When triclinic ZnTlAlSe2STe (space group #1) is calculated with PET-OMat-S (machine-learned potential), the bulk modulus is 30 GPa.

When MgHf3ZrZn (space group I4/mmm) is calculated with DFT (PBEsol), the density of states within about 0.4 eV of the Fermi level is 0.825 states/eV per atom, the shear modulus (Hill average) is 43.69 GPa, the Young's modulus (Hill average) is 112.6 GPa, the highest zone-centre vibration of the computed cell is 238.1 cm⁻¹, the energy of mixing from MgZr4Zn and MgHf4Zn in the P4/mmm structure is 10.18 meV/atom and the Poisson's ratio (Hill average) is 0.288.

When tetragonal Rb2Ca2SbBi (space group #99) (-1.5% uniaxial strain along [100]) is calculated with HSE06 hybrid DFT, the calculated band gap is 1.79 eV.

When monoclinic Lu4S4TeSe (space group #12) is calculated with r2SCAN+rVV10 (remark: doubtful: it includes the strain energy of another functional's geometry), the formation energy is -2.18 eV per atom.

When BaSr2CaSe4 (space group Cmmm) is calculated with DFT (PBEsol), the static dielectric constant is 12.3.

We ran HISS+SOC on Pb6CdSTe6 (space group R3m) (remark: doubtful: this method may have relaxed the cell to another structure than the given one) and found that its volume is 32.8 Å³ per atom.

When tetragonal VAsO5 (space group #129) (on the lattice of VPO5) is calculated with HSE06+D3, the lowest optical phonon at the zone centre (negative if imaginary) is -134.7 cm⁻¹.

We ran DFT (PBEsol) on trigonal V2TiSiC4 (space group #156) (+2.25% uniaxial strain along [0001]) and found that its density of states within about 0.2 eV of the Fermi level is 0.543 states/eV per atom, its energy relative to the unstrained cell is 4.179 meV/atom and its uniaxial stress, positive in tension is 5.316 GPa.

We ran r2SCAN+rVV10 on AgAu3Sn (space group Cm) (remark: doubtful: it includes the strain energy of another functional's geometry) and found that its energy of mixing from Ag4Sn and Au4Sn in the I4/m structure is -33.97 meV/atom.

When wurtzite GaN (space group P63mc) is calculated with Stillinger-Weber (force field), the volume is 11.5 Å³ per atom. In experiments on it, the volume is 11.52 Å³/atom (diffraction).

We ran r2SCAN meta-GGA on tetragonal RuSn2 (space group #140) (-1.6% biaxial strain in the (100) plane) and found that its density of states within about 0.2 eV of the Fermi level is 0.616 states/eV per atom, its energy relative to the unstrained cell is 8.112 meV/atom and its mean in-plane stress, positive in tension is -4.269 GPa.

We ran r2SCAN meta-GGA on cubic AlVO4 (space group #216) and found that its electron effective mass is 3.40 electron masses.

We ran LAK on tetragonal CsNaHgO2 (space group #107) and found that its formation energy is -0.99 eV per atom.

We ran DFT-LDA on trigonal Nb6CN2 (space group #149) and found that its calculated band gap is 0.00 eV.

We ran PBEsol+D3(BJ) on tetragonal K2InH5 (space group #123) and found that its lowest optical phonon at the zone centre (negative if imaginary) is 72.42 cm⁻¹.

We ran SCAN+rVV10 on AlPS2TeSe (space group P1) and found that its calculated band gap is 1.32 eV.